{"compound": "AgInAsO5", "space_group": "I4/mmm", "method": "r²SCAN+rVV10", "volume per atom [Å3/atom]": 12.4}
{"compound": "erbium manganese silicide ErMnSi", "space_group": "P4/nmm", "method": "DFT (r2SCAN)", "volume per atom [Å3/atom]": 18.7}
{"compound": "ScIrSbTe5", "space_group": "R3m", "method": "r²SCAN+rVV10", "volume per atom [Å3/atom]": 28.2}
{"compound": "sodium copper indium telluride NaCuIn2Te4", "space_group": "I-4", "method": "r²SCAN+rVV10", "volume per atom [Å3/atom]": 33.4}
{"compound": "vanadium arsenide VAs", "space_group": "P63/mmc", "method": "r²SCAN+rVV10", "volume per atom [Å3/atom]": 16.2}
{"compound": "Bi2SiS5", "space_group": "I4/mmm", "method": "r²SCAN+rVV10", "volume per atom [Å3/atom]": 24.4}
{"compound": "Sr3(AsO4)2", "space_group": "R-3m", "method": "r²SCAN+rVV10", "volume per atom [Å3/atom]": 13.7}
{"compound": "strontium copper fluoride SrCu2F6", "space_group": "Fmmm", "method": "DFT (r2SCAN)", "volume per atom [Å3/atom]": 13.5}
{"compound": "Rb2K2ZrPo4", "space_group": "I41/acd", "method": "DFT (r2SCAN)", "volume per atom [Å3/atom]": 47.5}
{"compound": "cobalt zirconium tantalum nitride Co2Zr2TaN5", "space_group": "P-3m1", "method": "DFT (r2SCAN)", "volume per atom [Å3/atom]": 12.9}
{"compound": "intermetallic Zr2Nb3Fe7", "space_group": "P-3m1", "method": "DFT (r2SCAN)", "volume per atom [Å3/atom]": 14.8}
{"compound": "tantalum molybdenum nitride Ta2MoN5", "space_group": "P321", "method": "DFT (r2SCAN)", "volume per atom [Å3/atom]": 11.6}
{"compound": "CuGaAl2O5", "space_group": "C2/m", "method": "DFT (r2SCAN)", "volume per atom [Å3/atom]": 10.1}
{"compound": "intermetallic SrCr3Ga5", "space_group": "P4/nmm", "method": "DFT (r2SCAN)", "volume per atom [Å3/atom]": 18.1}
{"compound": "intermetallic WFe3", "space_group": "Cmcm", "method": "DFT (r2SCAN)", "volume per atom [Å3/atom]": 12.6}
{"compound": "Ba4Lu2O4(O2)3", "space_group": "P-1", "method": "DFT (r2SCAN)", "volume per atom [Å3/atom]": 17.0}
{"compound": "rhenium boride ReB", "space_group": "Cmcm", "method": "DFT (r2SCAN)", "volume per atom [Å3/atom]": 10.0}
{"compound": "Mg2Be(CN2)3", "space_group": "Pc", "method": "r²SCAN+rVV10", "volume per atom [Å3/atom]": 10.1}
{"compound": "silver iodide AgI", "space_group": "P-421m", "experimental value": "AgI (P6mm): volume 34.45 Å³/atom (diffraction)", "method": "r²SCAN+rVV10", "volume per atom [Å3/atom]": 29.1}
{"compound": "titanium iron silicide TiFeSi", "space_group": "Pnma", "experimental value": "TiFeSi (Ima2): volume 13.23 Å³/atom (diffraction)", "method": "DFT (r2SCAN)", "volume per atom [Å3/atom]": 13.4}
{"compound": "BeSi2Sb2", "space_group": "Pmma", "method": "r²SCAN+rVV10", "volume per atom [Å3/atom]": 23.2}
{"compound": "Na2HgSiO4", "space_group": "Pc", "method": "DFT (r2SCAN)", "volume per atom [Å3/atom]": 13.9}
{"compound": "lithium ruthenium oxide LiRuO3", "space_group": "R3c", "method": "hybrid DFT (HSE06)", "volume per atom [Å3/atom]": 9.6}
{"compound": "cobalt hafnium germanide Co2HfGe", "space_group": "P63/mmc", "method": "DFT (r2SCAN)", "volume per atom [Å3/atom]": 14.2}